{"formula": "cubic TiSrO3", "sg": "Pm-3m", "case": "started as Pmmm", "xc": "MACE-MPA-0 (machine-learned potential)", "Poisson's ratio (Hill average)": 0.242, "longitudinal speed of sound in a polycrystal [km/s]": 8.003, "transverse speed of sound in a polycrystal [km/s]": 4.668, "elastic Debye temperature [K]": 668.4, "expt.": "Poisson's ratio = 0.23, longitudinal speed of sound = 8.029 km/s (perovskite, cubic, 298 K, Hill average of single-crystal constants, ultrasonic pulse), transverse speed of sound = 4.77 km/s (perovskite, isotropic aggregate value), Debye temperature = 515 K (from heat capacity below 9 K, on a single crystal)"}
{"formula": "cubic Ge3N4", "sg": "I-43d", "xc": "GGA-PBEsol", "Poisson's ratio (Hill average)": 0.274, "Vickers hardness (empirical estimate) [GPa]": 15.20, "longitudinal speed of sound in a polycrystal [km/s]": 7.493, "transverse speed of sound in a polycrystal [km/s]": 4.178, "elastic Debye temperature [K]": 617.8, "expt.": "Ge3N4 (γ, spinel, Fd-3m): Vickers hardness = 28 GPa"}